DFT results

formula & symmetry & case & method & remark & volume [Å³ per atom] & experiment \\
\hline
KCoTe$_2$ (potassium cobalt telluride) & R3m, no. 160 & - & ωB97X & - & 26 & - \\
CaB$_2$ZrO$_6$ & R$\bar{3}$c, no. 167 & - & SCAN+rVV10 & - & 11 & - \\
K$_2$CaZnSTe$_2$ & Cm, no. 8 & - & r2SCAN meta-GGA & - & 34 & - \\
Zr-Au-Ga compound ZrAuGa$_2$ & P4/mmm, no. 123 & at 1.5 GPa & r2SCAN meta-GGA & - & 17 & - \\
TiPt2Se4Te2 & P-3m1 & +2% uniaxial strain along [11-20] & HSE06+D3(BJ) & - & 21 & - \\
HfSi$_5$C$_4$Ge$_2$ & P3m1, no. 156 & - & MS1 & - & 14 & - \\
ZnZrO3 & Pnma & - & DFT (PBEsol) & - & 11 & - \\
hexagonal ZrO & - & - & MACE-MPA-0 (machine-learned potential) & - & 13 & ZrO (Fm-3m): volume = 12.33 Å³/atom (diffraction) \\
Ta-W-Co compound Ta$_2$W$_2$Co & I4/mmm, no. 139 & - & EAM (force field) & not the ground state & 16 & - \\
CsBaGaCl$_6$ (cesium barium gallium chloride) & P312, no. 149 & - & r2SCAN meta-GGA & - & 37 & - \\
ordered Ge$_{0.1}$Sn$_{0.9}$ & R3m, no. 160 & - & HSE06 hybrid DFT & - & 34 & - \\
Ti-Nb-Mo-Al compound TiNbMoAl$_5$ & P4/mmm, no. 123 & - & r2SCAN meta-GGA & - & 16 & - \\
ordered TaMo$_{0.5}$W$_{0.5}$S$_4$ & P1, no. 1 & - & rVV10 & - & 19 & - \\
Sn7Ge & Cm & at 2 GPa & HSE06 hybrid DFT & - & 32 & - \\
Ag$_2$HgSnSe$_2$Te$_2$ & Fmm2, no. 42 & - & HISS+SOC & - & 31 & - \\
AgIn$_3$Sb$_2$Te$_2$ & P$\bar{4}$m2, no. 115 & +2% biaxial strain in the (001) plane & HISS+SOC & - & 35 & - \\